At the GGA-PBEsol level, KGaSiO₄ (P6₃, #173) shows a lowest optical-branch frequency at the BZ center (negative for an imaginary mode) of -27.67 cm-1, a mean high-frequency relative permittivity of 2.658, a mean long-wavelength refractive index of 1.630 and a signed birefringence (nε − nω) of -0.016. When KGaSiO4 (phase not stated) is measured, the refractive index is 1.569 (at 589 nm, middle principal value).
At the PBE+D3(BJ) level, the indium vanadium telluride InVTe₄ (P2₁/m, #11) (ferromagnetic) shows a volume per atom of 27 A^3/atom.
According to GGA-PBEsol, cubic perovskite BiAlO₃ (Pm-3m, #221) (P = 6 GPa) has a lowest optical-branch frequency at the BZ center (negative for an imaginary mode) of -152.4 cm-1, a mean high-frequency relative permittivity of 8.046, a mean long-wavelength refractive index of 2.837 and a signed birefringence (nε − nω) of 0.000.
At the vdW-DF-C09 level, the Mn-Fe-Sn compound Mn₃Fe₃Sn₂ (P-6m2, #187) shows a volume per atom of 13 A^3/atom.
At the PET-MAD-S 1.6 (machine-learned potential) level, SiC (P63/mmc) shows a relative energy vs. the Pm polymorph of -115.1 meV per atom.
According to GGA-PBEsol, layered hexagonal aluminum nitride (P = 10 GPa) has a volume per atom of 9 A^3/atom. Measurements on AlN (P63mc) at ambient pressure find a volume of 10.43 Å³/atom (diffraction).
According to MACE-MPA-0 (machine-learned potential), the manganese iron gallium silicide Mn₃Fe₃GaSi (R3m, #160) (uniaxially strained by +1.5% along [0001], zero transverse strain) has an elastic strain energy of 2.581 meV per atom and a stress along the uniaxial loading direction (positive for tension) of 4.627 GPa.
At the SevenNet-0 (machine-learned potential) level, the hafnium zirconium titanium nitride HfZr₂Ti₃N₆ (P3m1, #156) shows a stiffness matrix element C44 of 153.8 GPa, a Poisson's ratio (Hill) of 0.320, a vL (polycrystal) of 7.433 km/s, a polycrystalline shear wave velocity of 3.827 km/s and a Debye temperature from elastic wave velocities of 576.0 K.
According to PET-OMat-S (machine-learned potential), NiTa₂O₆ (nickel tantalate) (P-1, #2) (under biaxial strain of +2% in the (001) plane) has an elastic strain energy of 4.327 meV per atom and an average in-plane normal stress (+ tensile, − compressive) of 2.471 GPa.
According to GGA-PBE, Sn₂GeSi₅ (Cm, #8) (uniaxial strain ∥ [001]: +1.6%) has an elastic strain energy of 1.711 meV per atom and a stress along the uniaxial loading direction (positive for tension) of 1.427 GPa.
At the GGA-PBEsol level, Ag3Sb (Pmm2) (+0.5% biaxial strain in the (001) plane) shows a mean density of states in a window of roughly ±0.2 eV centred on EF of 0.282 states/eV per atom, a mean magnitude of the group velocity on the Fermi surface of 9.578 10⁵ m/s, an elastic strain energy of 0.288 meV per atom and an average in-plane normal stress (+ tensile, − compressive) of 0.506 GPa.
According to BLYP, the Ta-Nb-Ru compound Ta₃NbRu₄ (Pmmm, #47) (remark: doubtful: it includes the strain energy of another functional's geometry) has an E_form of -0.3 eV/atom.
At the SevenNet-l3i5 (machine-learned potential) level, MgZnGe₂O₆ (R3, #146) shows an arithmetic mean of the Voigt and Reuss shear moduli of 70.54 GPa, a Young's modulus (Voigt–Reuss–Hill average) of 184.6 GPa, a stiffness matrix element C11 of 316.4 GPa, a stiffness matrix element C12 of 133.6 GPa, a stiffness matrix element C13 of 78.55 GPa and a stiffness matrix element C33 of 254.5 GPa.
According to HSE06@PBE, a 2D slab of SnSSe (remark: doubtful) has an electron affinity (EA) of 5.1 eV.
At the PBE+D3(BJ) level, TaPtAs2Br2 (Pm) shows a mean density of states in a window of roughly ±0.2 eV centred on EF of 0.366 states/eV per atom.
According to r²SCAN, the calcium mercury bismuth fluoride CaHgBiF (P4/nmm, #129) has an E_form of -1.6 eV/atom.